Crystal & Symmetry & System & Functional & Remark & Result & lab value \\
\hline
B$_{2}$Ba$_{2}$CdO$_{6}$ & C2/m, #12 & - & HSE06 & - & a-axis length 9.696 Å; unit cell dimension b 5.353 Å; lattice constant c 6.626 Å; density ρ 5.548 g cm⁻³; mean nearest-neighbour (NN) spacing 1.709 Å; β (conventional cell) 118.5 ° & a = 9.63 Å (on the paper's own axes) \\
As$_{2}$STi$_{5}$ (100) surface & Pbam, #55 & slab thickness = 10.2 Å & PBEsol & - & work function φ 3.7 eV & - \\
Ge$_{2}$Lu$_{2}$O$_{7}$ & C2/m, #12 & sulfur substitutional on oxygen (S$_{\mathrm{O}}$) (site 3 of 3), on 1 of 21 sublattice sites & r²SCAN & doubtful: the cell isn't fully relaxed & substitutional energy 3.1 eV & - \\
Cd$_{4}$HgO$_{5}$ (001) surface & I4/m, #87 & slab thickness = 7.1 Å & HSE06 & - & ionization potential 5.5 eV & - \\
ilmenite-type GeMgO$_{3}$ & - & - & TASK & - & median optical excitation energy 13.39 eV & - \\
LN-type O$_{3}$TiZn & - & manganese substitutional on titanium (Mn$_{\mathrm{Ti}}$), on 1 of 8 sublattice sites & PBEsol & - & calculated max. energy gap near E$_{F}$ 1.765 eV; calculated energy of the lowest unoccupied state relative to the highest occupied state 1.765 eV & undoped O3TiZn (R-3): band gap 3.1 eV \\
InLu$_{2}$Ni$_{2}$ (100) surface & P4/mbm, #127 & slab thickness = 7.2 Å & optPBE-vdW & doubtful: it includes the strain energy of another functional's geometry & γ$_{surf}$ 1.5 J/m² & - \\
InSbTe$_{2}$ (11$\bar{2}$0) surface & R3m, #160 & slab thickness = 10.7 Å & HSE06 & - & EA 3.9 eV & - \\
Fe$_{3}$Mn & P6$_{3}$/mmc, #194 & chromium substitutional on iron (Cr$_{\mathrm{Fe}}$), on 1 of 18 sublattice sites & AM05 & doubtful: it includes the strain energy of another functional's geometry & substitutional energy 0.2 eV & - \\
Nb3WTe8 & - & sheet & r²SCAN & - & work function φ 5.2 eV & - \\
AlCaFGeO$_{4}$ & C2/c, #15 & - & PBEsol & - & E$_{f}$ -2.8 eV atom⁻¹ & - \\
Co$_{2}$Ni$_{3}$Pt (010) surface & Amm2, #38 & slab thickness = 3.9 Å & optPBE-vdW & - & DOS within ~0.2 eV of E$_{F}$ 1.563 states/eV per atom; spin polarization near E$_{F}$ -76.81 %; largest local magnetic moment (spin contribution) 1.967 μB & - \\